Compound; Space group; System; Functional; Calculated band gap [eV]; experimental value
CuGaAl; P4/nmm; (100) surface, 22.4 Å film; optB88-vdW; 0.00; -
Cd5SSeTe3; R3m, no. 160; (11-20) face, 8.9 Å film; SCAN+rVV10; 1.64; -
Ba2Ga3Al4Ge; P-4m2, no. 115; -; GGA-PBEsol; 0.00; -
ZrNb2C2; Immm, no. 71; (100) face, 4.8 Å film; HSE06; 0.00; -
Pd2InSb; P21/c, no. 14; (001) face, 12.3 Å film; HSE06; 0.00; -
Ba2GaSnAs; P21/m, no. 11; (010) face, 4.6 Å film; HSE12; 1.59; -
EuZn2Sn2; P4/nmm, no. 129; (100) face, 4.5 Å film; HISS; 0.00; -
CuV2O6; P-1, no. 2; -; WC; 0.47; -
La2CoIn; Cmcm, no. 63; -; PBEsol+DMFT; 0.00; -
Sc3Se2S; Immm, no. 71; (001) face, 5.7 Å film; LDA; 0.00; -
LaSe2; P21/c, no. 14; -; HISS+SOC; 0.97; LaSe2 (P21/c): band gap = 1.06 eV (film, optical transmission)
Mg3Ir2Cu; Cmmm; -; HSE06; 0.00; -
AgIn2AsSe2; I-4m2, no. 119; -; HISS+SOC; 0.80; -
InGaSeTe; P3m1, no. 156; ultrathin sheet, 2 layers; PBEsol+D3; 0.27; -
AuSn4; -; (010) film, about 12 Å thick; HISS; 0.00; -
LuLi2Ag3; P-3m1, no. 164; -; HSE06; 0.00; -